Simulation summary

With DFT (r2SCAN), we obtain for ZrTi5AgIn in Pmm2 a volume of 18 Å³/atom. Experiment gives BP (F-43m) a volume of 11.68 Å³/atom (diffraction). With PET-MAD-S 1.6 (machine-learned potential), we obtain for wurtzite BP in P63mc a volume of 12 Å³/atom. Calculations on GaAl2P2As in I-4m2 (+3% biaxial strain in the (001) plane) with GFN1-xTB (tight binding) yield a volume of 22 Å³/atom. Calculations on CuBi2VO6 in C2/m with HISS (remark: doubtful: a missing or small moment may come from starting with too little spin, or none) yield a volume of 12 Å³/atom. Calculations on ScNbGe in P4/nmm with HISS+SOC yield a volume of 19 Å³/atom. As measured, unstrained PdCu (Pm-3m) has a volume of 13.34 Å³/atom (diffraction). With DFT (LDA), we obtain for B2 PdCu in Pm-3m (-1% biaxial strain in the (111) plane) a volume of 12 Å³/atom. Calculations on SmIr2Ge2 in I4/mmm with HSEsol yield a volume of 18 Å³/atom. With rVV10, we obtain for Zr2TiS2Se4 in C2/m a volume of 24 Å³/atom.